At the r2SCAN level, In₃S₄ [No. 227] shows a lattice constant a of 11.05 Å, a density of 4.654 g/cm³, a mean distance to the nearest neighbour of 2.588 Å and a shortest distance from In to another atom of 2.554 Å. Experiment gives it a = 10.724 Å (diffraction).